Computed values

At the DFT (r2SCAN) level, MgCrN2 (R-3m) shows a volume of 9 Å³ per atom.

According to DFT (r2SCAN), Na4PtO5 (I4/m) (remark: the magnetic order is undecided) has a largest atomic moment of 0.70 μB, a magnetisation of 0.00 T, a size of the spin polarisation at Fermi level of 0.00 % and a lead of parallel spins over the best other order of -3 meV per magnetic atom.

At the DFT (r2SCAN) level, a (310)-oriented NiPt6Ga2 surface (C2/m) (slab: large) shows an adsorption energy of H by r2SCAN of -0.55 eV, an adsorption energy of O by r2SCAN of 0.65 eV and an adsorption energy of H less that of O by r2SCAN of -1.20 eV.

At the DFT (r2SCAN) level, MoRu3 (P-6m2) shows a volume of 14 Å³ per atom.

At the DFT (r2SCAN) level, neutral V_O in Zr3O3N2 (Cmcm) shows a change of the net moment by a vacancy of 0.00 μB.

At the DFT (r2SCAN) level, a (11-21)-oriented BeZrN2 surface (P3m1) shows a surface energy of 1.5 J/m².

According to r²SCAN+U, Ca4Cr3VO16 (C222) has a density of 3.13 g/cm³, an energy above competing phases of 57 meV/atom and a states at Fermi level of 0.10 per eV per atom.

At the r²SCAN+rVV10, against HSE06's band edges level, K_Ba in barium thiosilicate (Pnma) shows a dopant acceptor level above the valence-band top of 0.73 eV and a defect's deepest level, from the nearer band edge of 0.73 eV.

According to rev-vdW-DF2, indium monoxide (I4/mmm) has an energy of formation of -1.3 eV per atom.

At the DFT (r2SCAN) level, Sc3Ti13C8 (P-3m1) shows a shear modulus of 68 GPa and a Young's modulus of 174 GPa.

According to DFT (r2SCAN), K3AlO3 (C2/m) has a density of 2.66 g/cm³, an energy above competing phases of -20 meV/atom and a cohesive energy of 4.27 eV/atom.

At the DFT (r2SCAN) level, interstitial He in Hf9Mo4P (P63/mmc) (remark: in a cell of 28 atoms) shows a binding energy of one added He atom of -2.53 eV and a volume that one added He atom takes up of 5.2 Å³.

According to r²SCAN+rVV10, NaCl-type tin telluride has a volume of 32 Å³ per atom. In experiments on it, the volume is 31.11 Å³/atom (diffraction).

According to r²SCAN+rVV10, Bi31TcAs16TeS31 (Pm) (remark: the magnetic order is undecided) has a largest atomic moment of 1.38 μB, a magnetisation of 0.00 T and a lead of parallel spins over the best other order of -1 meV per magnetic atom.

At the DFT (r2SCAN) level, HfF3 (Pnma) shows a volume of 12 Å³ per atom.

According to r²SCAN+U, Na3Fe5O9 (C2/c) has a volume of 13 Å³ per atom. As measured, it has a volume of 12.59 Å³/atom (diffraction).